First-principles data

crystal & symmetry & system & functional & remark & result & experiment \\
\hline
A15 GeNb$_3$ & Pm$\bar{3}$n & substitutional Zr on the Nb site (Zr$_{\mathrm{Nb}}$), on 1 of 24 sublattice sites & DFT-r2SCAN & - & energy of substitution 0.18 eV & - \\
Mg$_2$Zn(101) slab & I4/mmm & slab thickness = 6.2 Å & DFT-PBE & doubtful & electronic density of states near the Fermi level (within about 0.2 eV) 0.379 states/eV per atom & - \\
Cs$_2$O(11$\bar{2}$0) slab & R$\bar{3}$m & slab thickness = 6.4 Å & DFT (LDA) & - & calculated smallest direct gap 1.111 eV & bulk Cs2O (R-3m): smallest direct gap 2.2 eV (powder, 4.2 K, optical absorption) \\
NbSb2O7F & Cmmm & - & SevenNet-0 (machine-learned potential) & - & Debye temperature derived from elastic moduli 604.8 K & - \\
Al$_2$Ga$_4$N$_5$P & P3m1 & neutral vacancy on the N sublattice (V$_{\mathrm{N}}$) (site 3 of 5), 36-atom host supercell & DFT-r2SCAN & - & mean radial shift ⟨Δr⟩ of the defect's first neighbours (negative if inward) -0.160 Å; largest displacement magnitude among host-lattice atoms 0.512 Å & - \\
marcasite-type CuSe$_2$ & - & - & DFT-PBEsol & - & lattice parameter a 4.964 Å; cell length b 6.097 Å; unit-cell edge length c 3.717 Å & a = 5.103, b = 6.292, c = 3.812 Å (diffraction, on the paper's own axes) \\
Fe2AsCl & P4mm & sheet, 1 layer & rev-vdW-DF2 & - & total magnetic moment per atom 1.17 μB/atom & - \\
Pb$_7$S$_6$Se(100) slab & C2/m & slab thickness = 8.6 Å & DFT-r2SCAN & - & surface formation energy 0.42 J/m2 & - \\
GaAl2As2P & Cm & - & AM05 & doubtful: it includes the strain energy of another functional's geometry & formation enthalpy -0.40 eV/atom & - \\
Al$_5$Cu$_3$Ir(010) slab & Imm2 & slab thickness = 19.5 Å & DFT-PBE & - & workfunction 4.34 eV & - \\
sphalerite-type CdTe(110) slab & - & slab thickness = 11.4 Å & HSE06@PBE & - & ionization energy 5.65 eV & ionisation energy 5.8 eV ((110) face) \\
Al4N3F3 & C2 & - & DFT-PBE & - & formation enthalpy -1.89 eV/atom & - \\
LT-GePtTi(110) slab & - & slab thickness = 8.3 Å & DFT-PBE & doubtful: it includes the strain energy of another functional's geometry & surface formation energy 1.97 J/m2 & - \\
rock-salt NY & - & - & WC & doubtful: the gap is so narrow that the bands may be crossed or inverted & calculated band gap E$_g$ 0.06 eV & band gap 1.5 eV \\
I$_8$MgPb$_3$ & P2/m & neutral H in an interstitial position (H$_{\mathrm{i}}$), 24-atom host supercell, chemical potentials taken from the elemental phases & PBE+D3(BJ) & - & energy of formation 2.01 eV & - \\
Ta2TiVC4 & C2/m & (010) surface, 6.1 Å film & DFT-PBEsol & - & electronic density of states near the Fermi level (within about 0.2 eV) 0.466 states/eV per atom & - \\
AgAlSe$_2$ & I2$_1$2$_1$2$_1$ & substitutional Pb on the Ag site (Pb$_{\mathrm{Ag}}$), (100)-oriented, in-plane biaxial strain of -1.5%, 1 of 8 sites doped & DFT-r2SCAN & - & energy of substitution 1.75 eV & - \\
As$_2$Ga$_5$InP$_4$ & P1 & - & HSE06+D3(BJ) & - & calculated band gap E$_g$ 1.82 eV & - \\
zinc-blende GaP(110) slab & F$\bar{4}$3m & slab thickness = 15.4 Å & PBE+D3(BJ) & doubtful: it includes the strain energy of another functional's geometry & surface formation energy 1.07 J/m2 & surface energy 0.94 J/m² ((110) face, fracture energy, fracture experiments) \\
Ba$_3$N & P6$_3$/mcm & substitutional Sr on the Ba site (Sr$_{\mathrm{Ba}}$), on 1 of 18 sublattice sites & DFT-PBEsol & - & electronic density of states near the Fermi level (within about 0.4 eV) 0.862 states/eV per atom & - \\
AgCuNa$_2$O$_4$ & Pm & neutral vacancy on the Ag sublattice (V$_{\mathrm{Ag}}$), biaxially strained by +0.5% in the (100) plane (ordered-cell indices), supercell of 32 atoms, chemical potentials of the pure elements & MACE-MPA-0 (machine-learned potential) & - & energy of formation 2.56 eV & - \\
Cs$_2$H$_6$Pt & Fm$\bar{3}$m & substitutional Sb on the Pt site (Sb$_{\mathrm{Pt}}$), on 1 of 4 sublattice sites & DFT-PBEsol & - & lattice parameter a 8.886 Å; mean dopant–neighbour distance over the 6 closest atoms 1.919 Å; change in cell volume per atom 1.216 % & - \\
C$_2$Si$_3$ & R$\bar{3}$m & - & DFT-PBE & - & electronic density of states near the Fermi level (within about 0.4 eV) 0.149 states/eV per atom & - \\
24H-CdI$_2$ & - & nanosheet, thickness of 2 layers & PBE+D3(BJ) & - & cleaving energy 0.22 J/m2 & - \\
InN & - & (10$\bar{1}$0) thin film, with a thickness of about 12 Å & DFT-r2SCAN & - & ionization energy 5.26 eV & - \\
Y2AlSi2 & C2/m & Ga substituting for Si, 1 in 14 & DFT-r2SCAN & - & electronic density of states near the Fermi level (within about 0.4 eV) 0.422 states/eV per atom & - \\
NbO$_8$TaY$_2$ & P1 & - & DFT-PBEsol & - & V/N 11.7 Å^3/atom & - \\
LuS & P63/mmc & (10-10) surface, 9.4 Å film & DFT-r2SCAN & - & density of states at the Fermi energy 0.585 states/eV per atom & - \\
fcc Ag(111) slab & - & slab thickness = 21.5 Å & DFT (LDA) & doubtful: the differences between the cells may be largely numerical noise or rounding & electronic density of states near the Fermi level (within about 0.2 eV) 0.290 states/eV per atom & - \\
MgTa2O6 & P42/mnm & (001) surface, 18.4 Å film & DFT-PBE & doubtful: it includes the strain energy of another functional's geometry & surface formation energy 2.02 J/m2 & - \\
InN$_4$Sc$_2$Y(100) slab & I$\bar{4}$m2 & slab thickness = 6.9 Å & DFT-PBEsol & - & ⟨d$_{NN}$⟩ 2.216 Å; height difference between the highest and lowest nuclei in the film 4.711 Å; shortest interatomic distance 2.153 Å & - \\
Sb$_2$SeTe$_2$ & P1 & neutral native Se interstitial (Se$_{\mathrm{i}}$), 30-atom host supercell, chemical potentials taken from the elemental phases & DFT-r2SCAN & doubtful: it includes the strain energy of another functional's geometry & energy of formation 0.79 eV & - \\